r²SCAN+U run on BiNiO(AsO4) (space group P21/c) finished: net magnetic moment μ = 0.00 Bohr magnetons per atom
r²SCAN+rVV10 run on orthorhombic La(CN2)F (space group Cmcm), (010) slab finished: surface energy σ = 0.93 J m-2
r2SCAN run on YZr3N4 (space group R-3m) finished: E_f = -1.95 eV/atom
r2SCAN run on monoclinic Ti3O5 (space group C2/m), (001) slab finished: E_vac − E_F = 4.54 eV
r2SCAN run on monoclinic Sc2NbC2 (space group C2/c) finished: surface energy γ of the lowest-energy face in its most stable termination at the carbon-rich limit = 1.61 J m-2, C-rich-limit work function ϕ of the energetically favoured termination of the easiest-to-form face = 3.27 eV
r²SCAN+rVV10 run on SrLaO2(O2) (space group Amm2), (100) surface finished: E_vac − E_VBM = 4.84 eV
r2SCAN run on orthorhombic BaNiAl4 (space group Cmcm), (130) slab, treated as non-magnetic (remark: perhaps lowered by a distortion) finished: surface energy σ = 0.65 J m-2
DD-RSH-CAM with spin-orbit coupling run on cubic Hf3SiO8 (space group P-43m) finished: calculated DD-RSH-CAM minimum direct gap minus fundamental gap = 0.03 eV
r²SCAN+rVV10 run on monoclinic LaVO4 (space group P2_1/c) finished: V/N = 13.8 Å3/atom; vs measured: volume 13.91 Å³/atom (diffraction)
r2SCAN run on triclinic K24Ag7MgF48 (space group P-1) finished: V/N = 16.4 Å3/atom
r2SCAN run on orthorhombic Sr4FePtO8 (space group Cmmm) finished: D_calc = 6.38 g/cm3, energy relative to competing phases = 10 meV atom⁻¹, cohesive energy (E_coh) = 5.19 eV/atom
r2SCAN run on monoclinic Y5Ru2 (space group C2/c) finished: G-modulus = 27 GPa, elastic modulus = 71 GPa
r²SCAN+rVV10 run on monoclinic HgN3 (space group P2_1/c) finished: calculated VBM–CBM gap = 2.46 eV
r2SCAN run on ScCo2Si2 (space group I4/mmm) finished: E_f = -0.72 eV/atom
r2SCAN run on orthorhombic GdMn2O5 (space group Pbam) finished: maximum local magnetic moment = 6.88 Bohr magnetons, spontaneous magnetization = 0.00 T, magnetic energy difference ΔE = E_other − E_FM (lowest-energy other order) = -21 meV per magnetic atom
r2SCAN run on triclinic Bi8CuIn3Nb4O28 (space group P1) (remark: the magnetic order is undecided) finished: net magnetic moment μ = 0.05 Bohr magnetons per atom
r²SCAN+rVV10 run on Ruddlesden-Popper Ba2ZrO4 (space group I4/mmm), (001) slab finished: ΔE_ads(H2O) with the XC functional of this run = -1.08 eV
r2SCAN run on Nb4W5 (space group I4/mmm), (105) surface finished: surface energy σ = 3.32 J m-2
r2SCAN run on hexagonal V5Ge3B (space group P6_3/mcm), (21-30) slab finished: surface energy σ = 2.14 J m-2
HSE06 run on monoclinic BaHCl3 (space group P2_1/m) finished: calculated smallest direct gap = 7.01 eV
r2SCAN run on tetragonal KAg2SbS4 (space group I-42m), neutral sulfur vacancy (VS) finished: ΔM_tot per vacancy = 0.00 Bohr magnetons
HSE06+D3 run on Ag2CdSiTe2Se2 (space group C2) finished: net magnetic moment μ = 0.00 Bohr magnetons per atom
PBEsol ΔSCF, scaled to measurement run on orthorhombic Ca2ZrO4 (space group Pbam) finished: estimated energy of the first Ce³⁺ 4f–5d absorption band = 2.81 eV
r2SCAN run on orthorhombic Sr2Au3Bi (space group Imm2) finished: E_f = -0.78 eV/atom
band alignment (HSE06, as a correction to r²SCAN) run on monoclinic Lu2SiO5 (space group C2/c), (100) slab finished: HSE06 conduction band offset relative to InP = 3.07 eV, hole barrier height Φ_h from InP (HSE06) = 1.66 eV, HSE06 barrier min(Φ_e, Φ_h) for injection from InP at the most stable surface = 1.66 eV
r2SCAN run on Ba2SrV2O8 (space group R-3m), (0001) surface finished: E_vac − E_VBM = 4.37 eV
r²SCANh run on tetragonal LiCu15Zn8Ge8S32 (space group P-4) finished: calculated E_g^SOC = 1.57 eV, D_calc = 4.32 g/cm3, energy relative to competing phases = 5 meV atom⁻¹
r²SCAN+rVV10 run on orthorhombic KHf2Te6 (space group Amm2) finished: D_calc = 6.91 g/cm3, energy relative to competing phases = 21 meV atom⁻¹, cohesive energy (E_coh) = 4.13 eV/atom, density of states at the Fermi level = 0.12 per eV per atom
r2SCAN run on LaHfSbO6 (space group P312), (0001) surface (remark: with the H2O split) finished: H2O adsorption energy at a metal or metalloid cation site = -1.78 eV, relative energy of adsorption ΔE_ad(H2O) − ΔE_ad(NH3) at a surface metal or metalloid ion = -0.69 eV
r2SCAN run on orthorhombic Pr2Pt5Cu5 (space group Pmmm) (remark: 4f moments left out) finished: net magnetic moment μ = 0.00 Bohr magnetons per atom
RPA on RPBE's orbitals, for r²SCAN+rVV10's lowest face run on MgPdIn3 (space group I4mm) finished: surface energy γ (RPA) = 0.59 J m-2
r2SCAN run on triclinic SnGe4O10 (space group P-1), (100) slab finished: surface energy σ = 1.22 J m-2